{"compound": "Bi2CoLi6", "space_group": "P-62m", "method": "PET-OMat-S (machine-learned potential)", "remark": "without LO-TO splitting", "top zone-centre optical mode [cm^-1]": 385}
{"compound": "auricupride (Cu3Au)", "system": "+3% strain along the [001] axis, no transverse cell relaxation", "method": "r2SCAN", "remark": "without LO-TO splitting", "top zone-centre optical mode [cm^-1]": 209}
{"compound": "Ga3In2N5", "space_group": "C2", "method": "GFN1-xTB (tight binding)", "remark": "without LO-TO splitting", "top zone-centre optical mode [cm^-1]": 472}
{"compound": "MgS", "space_group": "P63mc", "system": "-2.25% biaxial strain in the (11-20) plane", "method": "PBEsol", "remark": "without LO-TO splitting", "top zone-centre optical mode [cm^-1]": 397, "lab value": "unstrained MgS (Fm-3m): highest zone-centre phonon = 240 cm⁻¹ (infrared spectroscopy)"}
{"compound": "GeSi7", "space_group": "Pmm2", "system": "+3% shear strain between [100] and [010]", "method": "PBEsol", "remark": "without LO-TO splitting", "top zone-centre optical mode [cm^-1]": 502}
{"compound": "Pb3CuZr5", "space_group": "P63/mcm", "method": "EAM (force field)", "remark": "doubtful: it relaxed to a cell whose proportions differ from the given one's by over 8%; without LO-TO splitting", "top zone-centre optical mode [cm^-1]": 229}
{"compound": "stannic sulfide", "space_group": "I-42d", "method": "PBE", "remark": "without LO-TO splitting", "top zone-centre optical mode [cm^-1]": 338, "lab value": "SnS2 (P-3m1): highest zone-centre phonon = 339 cm⁻¹ (single crystal, room-temperature far-infrared reflectivity)"}
{"compound": "Al5PAs4", "space_group": "R3m", "method": "PET-OMat-S (machine-learned potential)", "remark": "without LO-TO splitting", "top zone-centre optical mode [cm^-1]": 430}
{"compound": "PdSr2O3", "space_group": "Immm", "system": "(001)-plane biaxial strain: +3.6%, cell clamped out of plane", "method": "r2SCAN", "remark": "without LO-TO splitting", "top zone-centre optical mode [cm^-1]": 537}
{"compound": "Hf6CN5", "space_group": "C2/m", "method": "PET-OMAD-S (machine-learned potential)", "remark": "without LO-TO splitting", "top zone-centre optical mode [cm^-1]": 647}
{"compound": "Sn2Ge3SiN8", "space_group": "Cm", "method": "PET-OMAD-S (machine-learned potential)", "remark": "without LO-TO splitting", "top zone-centre optical mode [cm^-1]": 862}
{"compound": "Sn2CuAg5", "space_group": "Pmm2", "method": "MACE-MPA-0 (machine-learned potential)", "remark": "without LO-TO splitting", "top zone-centre optical mode [cm^-1]": 142}
{"compound": "iron monoselenide", "space_group": "P4/nmm", "method": "rev-vdW-DF2", "remark": "doubtful; without LO-TO splitting", "top zone-centre optical mode [cm^-1]": 335}
{"compound": "LaYAl2O6", "space_group": "I-42m", "method": "PBEsol", "remark": "without LO-TO splitting", "top zone-centre optical mode [cm^-1]": 757}
{"compound": "AlGaAsSb", "space_group": "P3m1", "method": "PBE+D3", "remark": "without LO-TO splitting", "top zone-centre optical mode [cm^-1]": 352}
{"compound": "ScInO3", "space_group": "R3m", "method": "PBEsol", "remark": "without LO-TO splitting", "top zone-centre optical mode [cm^-1]": 597}